[r2SCAN] HfSeTe (P3m1, No. 156): computed E_gap = 0.00 eV
[HSE06] HgZnSSe (R3m, No. 160): computed E_gap = 0.81 eV
[rev-vdW-DF2] HfPtS4 (P2/m, No. 10), (100)-plane biaxial strain: -2.4%: computed E_gap = 0.55 eV
[GW (G0W0 from PBEsol)] YBiV2O8 (I-4m2, No. 119), (110)-plane biaxial strain: +3%: computed E_gap = 4.43 eV [lab value: unstrained Bi0.5Y0.5VO4 (alloy, I41/amd): band gap = 2.7 eV (diffuse reflectance onset)]
[PBEsol] wurtzite GaAs (P6_3mc, No. 186): computed E_gap = 0.43 eV [lab value: GaAs (F-43m): band gap = 1.4 eV (300 K)]
[PBE0] LiAgSe (P4/nmm), +2% biaxial strain in the (001) plane: computed E_gap = 1.83 eV
[PBE+D3(BJ)] BSb, sheet, +2.4% biaxial strain in its plane: computed E_gap = 0.37 eV
[HSE06@PBE] SiC (F-43m, No. 216), same cell size and shape as GeC: computed E_gap = 2.32 eV [lab value: unstrained SiC (3C, F-43m): band gap = 2.42 eV (indirect, cryogenic temperature)]